Formula	Symmetry	measured	Theory	Result
Li2TlPS4	I-42m, tetragonal	-	HSE06	computed least direct gap 3.18 eV; computed band gap with spin-orbit coupling 2.91 eV; computed least direct gap with spin-orbit coupling 3.16 eV
Ba3Cu3Sc4O12	I4/mcm	-	HSE06	computed least direct gap 3.69 eV
Ga3AlN4	P-43m, cubic	Al0.25Ga0.75N (alloy, amorphous): optical gap 4.1 eV (film, from transmission cutoff near 300 nm, UV-visible transmission); Ga3AlN4 (alloy, P63mc): band gap 3.95 eV (film, 106 nm, 300 K, spectroscopic ellipsometry)	GW (G0W0@r2SCAN)	computed least direct gap 4.02 eV; quasiparticle weight at valence top 0.79; quasiparticle weight at conduction bottom 0.82; computed band gap with spin-orbit coupling 4.01 eV; computed least direct gap with spin-orbit coupling 4.01 eV
RbLaZnSe3	Cmcm, orthorhombic	-	r2SCAN+rVV10	computed least direct gap 2.50 eV
Na3IrO4	Cmmm, orthorhombic	-	HSE06	computed least direct gap 2.45 eV
Ag2Se2O7	C2/m	-	r²SCAN	computed least direct gap 1.14 eV
MnTiNbSe4	P1	-	HSE06	computed least direct gap 0.84 eV
Nb(PF6)F4	P-1, triclinic	-	HSE06	computed least direct gap 6.77 eV; computed band gap with spin-orbit coupling 6.77 eV
TlAgCo2Br6	C2/c	-	r2SCAN+U+rVV10	computed least direct gap 2.27 eV; computed band gap with spin-orbit coupling 2.21 eV
HfFeRuSi	F-43m, cubic	-	HSE06	computed least direct gap 1.59 eV; computed band gap with spin-orbit coupling 1.53 eV; computed least direct gap with spin-orbit coupling 1.56 eV
Tl2U3NpO12	R-3m	-	HSE06	computed least direct gap 2.76 eV
Sr2YBiO6	C2/m, monoclinic	-	HSE06	computed least direct gap 3.77 eV; computed band gap with spin-orbit coupling 3.75 eV; computed least direct gap with spin-orbit coupling 3.82 eV